DFT results

As measured, Cs2TeCl6 (Fm-3m) has a volume of 31.69 Å³/atom (diffraction). According to hybrid DFT (HSE06), vacancy-ordered double perovskite Cs2TeCl6 has an atomic volume of 34.3 Å³/atom.